Calculated properties

Q: What does the Boltzmann equation for a metal (r²SCAN, scaled by Ziman's formula, with PBEsol's spin-orbit correction) give for Hf5NiSb3 in P63/mcm?
A: The phonon-limited resistivity at 77 K by Ziman's formula in r2SCAN, with any correction for spin-orbit coupling is 9.35 μΩ cm.

Task: estimate the r²SCAN, at 300 K with vibrations result for Li6V2O7 in P-1.
Answer: volume at 300 K with vibrations by r2SCAN 9.10 Å³ per atom

Task: estimate the HSE06 result for Mn₂TlS₄ in P2/m (remark: without scattering by electrons or spins, k-mesh untested; metallic, and in good metals electrons carry most of the heat; the lattice part leaves out scattering by electrons, so may be too high).
Answer: lattice thermal conductivity along a at 300 K by the Boltzmann equation in HSE06 1.66 W/(m K), lattice thermal conductivity along b at 300 K by the Boltzmann equation in HSE06 3.63 W/(m K), lattice thermal conductivity along c at 300 K by the Boltzmann equation in HSE06 0.25 W/(m K), mean lattice thermal conductivity with one isotope of each element at 300 K by the Boltzmann equation in HSE06 1.86 W/(m K) and lattice thermal conductivity in its best direction at 300 K by the Boltzmann equation in HSE06 3.63 W/(m K)

Task: estimate the r²SCAN+rVV10 result for Zn₂SrSb₂ in P3̄m1.
Answer: calculated band gap 0.00 eV
When it is measured, the band gap is 0.27 eV (polycrystal, thermal gap from the Seebeck maximum).

Q: What does r²SCAN+rVV10 give for AgErTe₂ in P4̄2₁m?
A: The volume is 28.6 Å³ per atom.

Task: estimate the r²SCAN+rVV10 result for ScBiTe₂ in R3̄m.
Answer: calculated band gap 0.00 eV

Q: What does the Boltzmann equation for a metal (on r²SCAN's electron-phonon coupling, with PBEsol's spin-orbit correction) give for NbLuC₂ in R3̄m?
A: The mean free path of electrons at 300 K in r2SCAN, with any correction for spin-orbit coupling is 10.1 nm, the phonon-limited resistivity at 300 K in r2SCAN, with any correction for spin-orbit coupling is 36.56 μΩ cm, the resistivity at 300 K of a square wire 8 nm wide in r2SCAN, with any correction for spin-orbit coupling is 72.0 μΩ cm, the Drude lifetime of the electrons at 300 K in r2SCAN, with any correction for spin-orbit coupling is 14.5 fs, the ratio of the highest to the lowest resistivity by direction in r2SCAN, with any correction for spin-orbit coupling is 1.25 and the phonon-limited resistivity at 300 K along the best direction in r2SCAN, with any correction for spin-orbit coupling is 31.71 μΩ cm.

Task: estimate the r²SCAN+DMFT at 600 K with a fixed double counting result for AlFe₂Tb in P3̄m1 (remark: 4f levels left out).
Answer: daylight transmittance of a metal's 10 nm film by DMFT 23 %, paramagnet's gap in DMFT's optics 0.0 eV, weight of the conductivity under 0.5 eV by DMFT, as a share of the bands' 94 %, absorption coefficient at 5000 nm by DMFT 24.9 per μm, reflectance at 5000 nm by DMFT 82 % and solar absorptance of a flat surface by DMFT 38.4 %

Q: What does r²SCAN give for V₂CrTe₄ in C2/m?
A: The net moment is 1.14 μB per atom.

Q: What does r²SCAN give for Ga₂Ag₂TeSe₃ in C2?
A: The lattice thermal conductivity in its best direction at 300 K by the Boltzmann equation in r2SCAN is 0.90 W/(m K).

Task: estimate the GGA-PBEsol result for RuSb in Pnma.
Answer: shear modulus 56 GPa and Young's modulus 152 GPa

Task: estimate the Boltzmann equation in r²SCAN+rVV10 result for SnAlAgS₄ in I4̄.
Answer: ratio of the best direction's lattice thermal conductivity to the worst's at 300 K by the Boltzmann equation in r2SCAN 1.04, lattice thermal conductivity in its worst direction at 300 K by the Boltzmann equation in r2SCAN 2.28 W/(m K), mean width of the phonons, as a share of their frequency, in r2SCAN with dispersion forces at 300 K 1.9 % and mean lattice thermal conductivity at 300 K by the Boltzmann equation in r2SCAN 2.34 W/(m K)